Computed values

According to LDA, an atomically thin sheet of orthorhombic MoReS₃Se (Pmn2₁, orthorhombic) (1-layer slab) has a computed band gap of 0.0 eV.
Experiment gives Al0.5In0.5N (alloy, wurtzite, P63mc) an optical gap of 2.56 eV (film, sputtered on sapphire, degenerate n-type 10^20-10^21 cm-3, Burstein-Moss shifted). At the GW (G0W0 from PBE) level, trigonal ordered Al₀.₅In₀.₅N (P3m1, trigonal) shows a computed band gap of 1.8 eV.
As measured, bulk Si (adamantine, Fd-3m) has a band gap of 1.12 eV (300 K). According to PBEsol, the (111) face of diamond cubic Si (slab thickness 15.8 Å, H-passivated) has a computed band gap of 0.8 eV.
According to optB88-vdW, an atomically thin sheet of hexagonal ordered In₀.₅Ga₀.₅S (P6₃mc, hexagonal) (4-layer stack) has a computed band gap of 0.8 eV.
According to PBE, the (100) surface of GeSi2C2Sn (I-4m2) (5.3 Å film) has a computed band gap of 0.0 eV.
According to PW91, a (111)-cut slab of Pt (≈14 Å thick, Pt → Au substitution at the outermost Pt sites) has a computed band gap of 0.0 eV.
At the PBE+D3 level, rhombohedral AsGaInN (R3m, rhombohedral) shows a computed band gap of 0.0 eV.
When bulk As2In3P (alloy, F-43m) is measured, the band gap is 0.7 eV (0 K, transmission edge and photoluminescence). At the PBE level, the (11-20) face of trigonal As₂In₃P (P3m1, trigonal) (8.6 Å thick film) shows a computed band gap of 0.9 eV.
According to PBE0@PBE, monoclinic AsS₁₂Sb₇ (Pm, monoclinic) has a computed band gap of 2.2 eV.
According to PBE, the (100) face of orthorhombic O₅TiW (Pmn2₁, orthorhombic) (9.5 Å thick film) has a computed band gap of 1.2 eV.
At the PBE0@PBE level, monoclinic Al₂GaInN₄ (Cm, monoclinic) shows a computed band gap of 3.6 eV.
At the HSE06@PBE level, the (100) surface of BaCdSbF (P4/nmm) (9.3 Å film) shows a computed band gap of 1.3 eV.
According to PBEsol, the (010) face of lautite (AsCuS) (5.6 Å thick film) has a computed band gap of 0.9 eV.
According to MS2, the (100) face of monoclinic NbP₂ (C2/m, monoclinic) (15.4 Å thick film) has a computed band gap of 0.0 eV.
According to PBE, a (0001) film of Si3N4 (about 7 Å thick, with P for the outermost N) has a computed band gap of 1.5 eV.
At the PBE+rVV10L level, a sheet of HfZrS4 (C2/m) (2 layers) shows a computed band gap of 1.0 eV.
According to PBEsol, the (010) face of orthorhombic NiSi₃TiZr (Amm2, orthorhombic) (5.6 Å thick film) has a computed band gap of 0.0 eV.
At the HSE06@PBE level, monoclinic CdMg₂O₈Zn₅ (Pm, monoclinic) shows a computed band gap of 2.7 eV.
In the lab, PSc (Fm-3m) shows a band gap of 1.1 eV. At the SCAN level, NaCl-type PSc shows a computed band gap of 0.0 eV.
According to HSE06@PBE, SiGeO4 (C2221) has a computed band gap of 6.3 eV.
Experimentally, Zr3Al (Pm-3m) has a band gap of 0 eV (a metal, no gap). At the rSCAN level, Zr3Al (P63/mmc) shows a computed band gap of 0.0 eV.
According to PBE+D3, the (110) surface of La3PTe2 (I4/mmm) (12.7 Å film) has a computed band gap of 0.0 eV.
According to PBE, the (11-20) face of trigonal Al₃As₂Sb (P3m1, trigonal) (6.2 Å thick film) has a computed band gap of 0.2 eV.
At the HSE06@PBE level, an atomically thin sheet of Pt₂SSeTe₂ shows a computed band gap of 1.4 eV.